First-principles data

r2SCAN predicts that tetragonal La₂Zn₅Al₃ (space group P-4m2) has a volume of 19.9 Å³ per atom.
r2SCAN+rVV10 gives orthorhombic BaAu₂GeTe₄ (space group I222) a volume of 32.8 Å³ per atom.
r2SCAN predicts that hexagonal TaPtSi (space group P-62m) has a volume of 15.1 Å³ per atom.
r2SCAN gives monoclinic LaEuAu₂ (space group P2₁/m) a volume of 27.4 Å³ per atom.
r2SCAN predicts that orthorhombic LaPdZn₂Ga (space group Imm2) has a volume of 19.5 Å³ per atom.
r2SCAN gives orthorhombic Rh₆Zn₅P (space group Immm) a volume of 13.1 Å³ per atom.
r2SCAN predicts that monoclinic U₂As (space group P2₁/m) has a volume of 21.9 Å³ per atom.
r2SCAN predicts that Hf2ZrCo4As4 (space group Pm) has a volume of 15.7 Å³ per atom.
r2SCAN predicts that monoclinic Bi₂Pd(SeO₃)₄ (space group P2₁/c) has a volume of 15.8 Å³ per atom.
r2SCAN gives tetragonal Ti₅Ni₄In (space group P4/m) a volume of 14.5 Å³ per atom.
r2SCAN gives cubic K₃Ag₄F₁₂ (space group Im-3) a volume of 16.2 Å³ per atom.
r2SCAN+rVV10 predicts that K3RaI4 (space group P63/mmc) has a volume of 44.1 Å³ per atom.
r2SCAN gives MnAuZn (space group I4mm) a volume of 15.7 Å³ per atom.
r2SCAN+rVV10 predicts that CsSmSiS4 (space group P212121) has a volume of 26.9 Å³ per atom. In experiments on it, the volume is 27.34 Å³/atom (diffraction).
r2SCAN predicts that orthorhombic TlAgPuS₃ (space group Cmcm) has a volume of 24.9 Å³ per atom.
r2SCAN gives Y3Mg3PdCuAl (space group P-6) a volume of 22.3 Å³ per atom.
r2SCAN+rVV10 gives cubic YbPo (space group Fm-3m) a volume of 32.9 Å³ per atom. Experiment gives it a volume of 35.00 Å³/atom (diffraction).
r2SCAN predicts that tetragonal TiTa₂Al (space group P4/mmm) has a volume of 17.1 Å³ per atom.
r2SCAN predicts that NiPt3 (space group Pnma) has a volume of 14.4 Å³ per atom.
r2SCAN+rVV10 predicts that monoclinic Rb₂Na₂CeS₄ (space group C2/m) has a volume of 27.2 Å³ per atom.
r2SCAN gives Sr2Cu3AgSb4 (space group P-4m2) a volume of 23.3 Å³ per atom.
r2SCAN predicts that monoclinic HfTi₄N (space group C2/c) has a volume of 15.8 Å³ per atom.
r2SCAN predicts that triclinic WRh₄Pt₇ (space group P-1) has a volume of 14.8 Å³ per atom.
r2SCAN predicts that tetragonal YPtCuSi₂ (space group I-4m2) has a volume of 16.3 Å³ per atom.
r2SCAN predicts that orthorhombic Gd₂UN₄ (space group Pbam) has a volume of 14.6 Å³ per atom.
r2SCAN gives Zr3AuCN (space group P-3m1) a volume of 15.4 Å³ per atom.
r2SCAN predicts that monazite-type neodymium(III) arsenate has a volume of 13.3 Å³ per atom.
r2SCAN+rVV10 gives tetragonal EuAu₂Cl₈ (space group I422) a volume of 25.6 Å³ per atom.
r2SCAN gives monoclinic Pd₅Au₄ (space group C2/m) a volume of 16.0 Å³ per atom.
r2SCAN predicts that tetragonal NiAuZn₂ (space group I4/mmm) has a volume of 13.6 Å³ per atom.
r2SCAN+U gives trigonal CsNaWF₆ (space group P-31c) a volume of 20.5 Å³ per atom.
r2SCAN gives monoclinic SrMg₃Ge₂ (space group C2/m) a volume of 23.3 Å³ per atom.